DFT-HSE06 gives Nb4AlSiC2 (space group P-6m2) a calculated energy gap of 0.00 eV. DFT-HSE06 predicts that hexagonal BaCaSe₂ (space group #194) has a calculated energy gap of 2.67 eV. DFT-r2SCAN predicts that orthorhombic MgZn₂Te₃ (space group #31) has a calculated energy gap of 2.06 eV. M11 predicts that monoclinic Cs₂HfCl₄Br₂ (space group #12) has a calculated energy gap of 10.24 eV. DFT-PBEsol gives 8H-SiC (space group #186) (uniaxial strain ε = +3% along [11̄00]) a calculated energy gap of 1.47 eV. In experiments on unstrained SiC (8H, P63mc), the band gap is 2.86 eV (indirect, exciton gap). DFT-HSE06 gives tetragonal BiAlO₂S (space group #99) a calculated energy gap of 3.06 eV. r2SCAN+D3(BJ)-ATM predicts that In7NAs6 (space group R3) has a calculated energy gap of 0.00 eV. WC predicts that cubic LaInF₆ (space group #225) ((001)-plane biaxial strain: +2%) has a calculated energy gap of 5.87 eV. DFT-PBEsol gives YRhPdZn (space group F-43m) a calculated energy gap of 0.00 eV. optB88-vdW gives Cd6S5Se (space group P31m) a calculated energy gap of 0.95 eV. rVV10 gives orthorhombic CuSiO₃ (space group #51) ((001)-plane biaxial strain: +1%) (remark: not the ground state) a calculated energy gap of 0.47 eV. In experiments on unstrained CuSiO3 (dehydrated dioptase, R-3), the band gap is 3.52 eV (powder, 300 K, UV-VIS reflectance). SCAN gives orthorhombic TaW₄Ti (space group #35) a calculated energy gap of 0.00 eV. HSE12 predicts that cubic YRhSe (space group #216) (lattice fixed to that of YRhTe) has a calculated energy gap of 0.00 eV. DFT-HSE06 gives tetragonal K₄IClBr₂ (space group #82) a calculated energy gap of 4.95 eV. r2SCANh predicts that orthorhombic CdHgSeTe (space group #24) has a calculated energy gap of 0.60 eV. DFT-r2SCAN predicts that cubic Ag (space group #225) (uniaxial strain ε = +1% along [110]) has a calculated energy gap of 0.00 eV. As measured, unstrained Ag (Fm-3m) has a band gap of 0 eV (a metal, no gap). WC gives tetragonal BaYAg₂ (space group #123) a calculated energy gap of 0.00 eV. DFT-HSE06 predicts that cubic MgZrCo₄ (space group #216) has a calculated energy gap of 0.00 eV. DFT-PBEsol gives tetragonal LaMo₂Si₂C (space group #123) (uniaxial strain ε = +1.6% along [110]) a calculated energy gap of 0.00 eV. DFT-HSE06 predicts that hexagonal CuIn (space group #191) has a calculated energy gap of 0.00 eV. DFT-PBEsol gives rhombohedral Sn₂ZrSe₆ (space group #148) a calculated energy gap of 0.00 eV. DFT-r2SCAN predicts that trigonal InGa₅Sb₆ (space group #156) ((101̄0)-plane biaxial strain: -1%) (remark: doubtful: the gap is so narrow that the bands may be crossed or inverted) has a calculated energy gap of 0.04 eV. DFT-r2SCAN predicts that orthorhombic LiAgS (space group #67) has a calculated energy gap of 2.12 eV. DFT-PBEsol predicts that rhombohedral RuZr (space group #166) has a calculated energy gap of 0.00 eV. WC predicts that Ag2GaBSe4 (space group I-4) (on the lattice of Ag2InBSe4) has a calculated energy gap of 0.47 eV. DFT-PBEsol predicts that orthorhombic HfZr₂TiN₄ (space group #25) has a calculated energy gap of 0.00 eV. WC+SOC predicts that Ag3Ga (space group Pm-3m) has a calculated energy gap of 0.00 eV. DFT-r2SCAN predicts that rhombohedral Ga₄AlP₂Sb₃ (space group #160) (lattice fixed to that of Ga₄AlP₂As₃) (remark: doubtful: the gap is so narrow that the bands may be crossed or inverted) has a calculated energy gap of 0.12 eV. DFT-PBEsol predicts that monoclinic InGaSbAs (space group #6) has a calculated energy gap of 0.00 eV. DFT-HSE06 gives orthorhombic Na₃TaS₂Se₂ (space group #42) a calculated energy gap of 2.73 eV. rMS-RPBEl gives cubic PtGe₂ (space group #225) a calculated energy gap of 0.00 eV. Measurements on PtGe2 (Pnnm) find a band gap of 0 eV (metallic, no gap). DFT-HSE06 predicts that cubic Ta₃W₅ (space group #229) has a calculated energy gap of 0.00 eV.